CoP [Pnma]; AM05; cell parameter a: 4.990 Å; cell length b: 3.222 Å; lattice constant c: 5.454 Å [measured: a = 5.076, b = 3.281, c = 5.599 Å (diffraction, on the paper's own axes)]
As2 Eu1 In2 [P63/mmc]; PBE+D3; volume: 27.3 Å³ per atom [measured: volume 27.42 Å³/atom (90 K, diffraction)]
cubic perovskite KMnF3 [Pm-3m]; PBEsol; theoretical band-gap energy: 2.27 eV
Ba1 O11 V6 [P63/mmc]; r2SCAN+U (remark: in the listed cell's axes, as a mean over any domains of the calculated Cmcm structure); C11: 313 GPa; C12: 178 GPa; C13: 111 GPa; C33: 285 GPa; C44: 92.2 GPa; C66: 67.5 GPa
YbAs [Fm-3m]; AM05; formation energy: -1.14 eV atom⁻¹ [measured: formation enthalpy -61.8 kcal/mol, or -1.34 eV/atom (NaCl structure)]
AuI [P42/ncm]; PBEsol; cell parameter a: 4.205 Å; lattice constant c: 14.177 Å [measured: a = 4.355, c = 13.709 Å (295 K, synchrotron powder XRD)]
blue gold (AuIn2); PBE; volume: 24.9 Å³ per atom [measured: volume 22.91 Å³/atom (diffraction)]
L12 ScAl3 [Pm-3m]; SCAN; B0: 93 GPa [measured: bulk modulus 91.5 GPa (L12 ordered cubic, 298 K)]
calcite-type CdCO3; HSE06; theoretical minimum direct band gap: 5.60 eV
Cs2SnI6 [Fm-3m]; RPBE (remark: without LO-TO splitting); maximum zone-center phonon frequency (no LO-TO splitting): 143 cm^-1
Li2In2GeS6 [Cc]; rev-vdW-DF2; formation energy: -0.81 eV atom⁻¹
Al [Fm-3m]; r2SCAN0; C33: 162 GPa; C44: 45.5 GPa; C66: 45.5 GPa [measured: C44 28.5 GPa (cubic, single crystal, 298 K)]